{"compound": "PbCdSn2SeS3", "space_group": "Cm, No. 8", "method": "DFT (PBEsol)", "formation energy per atom [eV atom⁻¹]": -0.48}
{"compound": "SrNi2SiGe", "space_group": "I4mm, No. 107", "method": "TM", "atomic volume [Å³/atom]": 16.7}
{"compound": "TaMnCu6", "space_group": "P4/mmm", "method": "PET-OMat-S (machine-learned potential)", "lowest zone-center optical phonon frequency (negative if imaginary) [cm⁻¹]": -58.85}
{"compound": "Bi3SbSeTe5", "space_group": "Pm, No. 6", "system": "+1% biaxial strain in the (001) plane", "method": "r2SCAN+D3(BJ)", "atomic volume [Å³/atom]": 33.8}
{"compound": "NaCoCl3", "space_group": "Cmc21", "method": "r2SCAN+D3(BJ)", "average electron effective mass [m_0]": 3.62}
{"compound": "Ag6PO5Br", "space_group": "F-43m, No. 216", "method": "DFT (PBEsol)", "formation energy per atom [eV atom⁻¹]": -0.66}
{"compound": "niobium boride (NbB2)", "space_group": "R-3m, No. 166", "system": "on the lattice of MoB2", "method": "HSE06 hybrid DFT", "calculated bandgap [eV]": 0.00, "lab value": "unstrained NbB2 (P6/mmm): band gap = 0 eV (a metal, no gap)"}
{"compound": "lead vanadium oxide (PbVO3)", "space_group": "P2_1/m, No. 11", "system": "spins ferromagnetic", "method": "r2SCAN meta-GGA", "calculated bandgap [eV]": 1.02}